Computed values

crystal	space group	case	theory	remark	result	lab value
monoclinic Li2Al2Se3Te	C2, #5	-	DFT (PBE)	-	average volume per atom 25.4 Å³/atom	-
trigonal ordered In0.75Ga0.25Se	P3m1, #156	[11-20] axis strained uniaxially by +2%	PBE+D3(BJ)	-	unit-cell edge length a 3.958 Å; length of lattice vector c 16.48 Å; ρ 5.357 g/cm3; average nearest-neighbor distance ⟨dNN⟩ 2.611 Å; shortest Ga–neighbor distance in the first coordination shell 2.533 Å; longest Ga bond length in the first coordination shell 2.620 Å	-
rhombohedral ordered Ga0.25In0.75As	R3m, #160	-	DFT (PBE)	-	ρ 5.264 g/cm3; average nearest-neighbor distance ⟨dNN⟩ 2.605 Å; unit-cell edge length a 4.301 Å; length of lattice vector c 42.17 Å; mean distance d_avg of the 4 nearest atoms from the In site 2.658 Å	-
rhombohedral TiSiC2	R3m, #160	[0001] axis strained uniaxially by +1%	PET-OMat-S (machine-learned potential)	-	lowest optical phonon frequency at Γ (imaginary shown as negative) 155.4 cm⁻¹	-
monoclinic YSc6N7	C2/m, #12	+1% (010) biaxial strain	DFT (PBEsol)	-	energy difference ΔE with respect to the unstrained lattice 3.160 meV atom⁻¹; average in-plane stress (tensile positive) 4.492 GPa	-
tetragonal PbAlS2F	P4/mmm, #123	+6.75% shear deformation between [001] and [100]	HSE06@PBE	-	calculated bandgap 1.00 eV	-
trigonal CaAl2Si2	P-3m1, #164	+3% (0001) biaxial strain	DFT (r2SCAN)	-	lowest optical phonon frequency at Γ (imaginary shown as negative) 115.1 cm⁻¹	-
hexagonal ordered Pt2Ge0.5Si0.5	P-6m2, #187	-	DFT (PBE)	-	average DOS within approximately ±0.2 eV of the Fermi level 0.448 states/eV per atom	-
hexagonal ordered In0.25Sc0.75N	P-6m2, #187	+1.5% shear deformation between [11-20] and [0001]	HSE06+D3(BJ)-ATM	-	calculated lowest direct bandgap 2.181 eV	-
tetragonal MgSnO2	P4mm, #99	-	DFT (LDA)	-	E_f -2.06 eV per atom	-
orthorhombic Ti8CN7	Cmmm, #65	+2% (001) biaxial strain	GFN1-xTB (tight binding)	-	energy difference ΔE with respect to the unstrained lattice 9.007 meV atom⁻¹; average in-plane stress (tensile positive) 7.096 GPa	-
cubic BiSb	F-43m, #216	-	PBE+D3	-	E_f 0.30 eV per atom	-
tetragonal MnFeNi4Pd2	P-4m2, #115	-	DFT (PBE)	-	average volume per atom 12.6 Å³/atom	-
rhombohedral LuAl3O6	R3, #146	[1-100] axis strained uniaxially by +0.8%	DFT (PBE)	-	unit-cell edge length a 5.066 Å; length of lattice vector c 13.37 Å; ρ 5.931 g/cm3; average nearest-neighbor distance ⟨dNN⟩ 1.915 Å; shortest Al–neighbor distance in the first coordination shell 1.865 Å; longest Al bond length in the first coordination shell 2.028 Å	-
rhombohedral ordered Sc0.5Al0.5N	R-3m, #166	-	rev-vdW-DF2	-	calculated bandgap 0.70 eV	-
Sr3Ca3Au2Hg2	Amm2	-	DFT (PBE)	doubtful	average DOS within approximately ±0.2 eV of the Fermi level 0.563 states/eV per atom	-
hexagonal MoW6Co	P-6m2, #187	-	DFT (PBEsol)	-	net spin moment 0.09 μB per atom	-
CsPbCl3	I4/mcm	-	DFT (LDA)	-	calculated lowest direct bandgap 2.126 eV	-
rhombohedral Hg2Zn5S6Se	R3m, #160	-	SevenNet-l3i5 (machine-learned potential)	-	average volume per atom 22.5 Å³/atom	-
hexagonal LaZn2	P6/mmm, #191	+1.5% shear deformation between [1-100] and [0001]	PBE+D3(BJ)	-	calculated bandgap 0.00 eV	-
trigonal NbMo2S3Se3	P3m1, #156	+2.25% (0001) biaxial strain	PBE+D3(BJ)	-	average volume per atom 19.3 Å³/atom	-
BaCeNCl3	Ima2	+3.6% biaxial strain in the (001) plane, other dimensions held	DFT (PBE)	-	average nearest-neighbor distance ⟨dNN⟩ 2.699 Å; shortest N–neighbor distance in the first coordination shell 2.099 Å; longest N bond length in the first coordination shell 2.099 Å	-
Mn2SiTeO7	Cm	-	DFT (PBEsol)	-	maximum atom-resolved spin moment 3.648 μB	-
SrRuO3	P4/mbm	-	DFT (PBEsol)	-	unit-cell edge length a 5.489 Å; length of lattice vector c 3.951 Å; ρ 6.602 g/cm3; average nearest-neighbor distance ⟨dNN⟩ 2.086 Å	SrRuO3 (orthorhombic, Pnma): density 6.484 g/cm³
tetragonal Pb3Zr2O7	I4/mmm, #139	-	LAK	-	direction-averaged hole mass mh (harmonic mean) 0.593 m_e	-
monoclinic MnSbSe2I	C2/m, #12	ferromagnetic order	WC	-	net spin moment 1.00 μB per atom	-
rutile SnO2	P42/mnm, #136	-	DFT (r2SCAN)	-	ρ 6.902 g/cm3; average nearest-neighbor distance ⟨dNN⟩ 2.059 Å; unit-cell edge length a 4.760 Å; length of lattice vector c 3.201 Å; mean distance d_avg of the 6 nearest atoms from the Sn site 2.064 Å	density 6950 kg/m³ (tetragonal, 293 K), a = 4.736, c = 3.185 Å (rutile)
trigonal ordered HgSe0.5Te0.5	P3m1, #156	same cell size and shape as Cd2SeTe	AM05	without LO-TO splitting	highest Γ-point phonon frequency 174 cm⁻¹	-
hexagonal BaAg5	P6/mmm, #191	same cell size and shape as BaPt5	DFT (r2SCAN)	-	average nearest-neighbor distance ⟨dNN⟩ 2.781 Å; avg. 1NN shell distance (Ag site) 2.726 Å	-
BiSb3SeTe5	R3m	+1.5% uniaxial strain along [001], other dimensions held	PBE+D3(BJ)	doubtful: the gap is so narrow that the bands may be inverted	electron effective mass 0.23 m_e	-
monoclinic Au3Fe	C2/m, #12	-	PW91	-	average DOS within approximately ±0.2 eV of the Fermi level 0.724 states/eV per atom; Fermi velocity averaged over the Fermi surface 3.891 10⁵ m/s; spin polarisation near the Fermi level -62.77 %; maximum atom-resolved spin moment 3.032 μB	Au3Fe (alloy, Fm-3m): ordered moment 3 μB (for Fe, SQUID magnetometry)
rhombohedral Co3NiAl4	R3, #146	[11-20] axis strained uniaxially by -0.5%	DFT (PBE)	-	average volume per atom 12.2 Å³/atom	-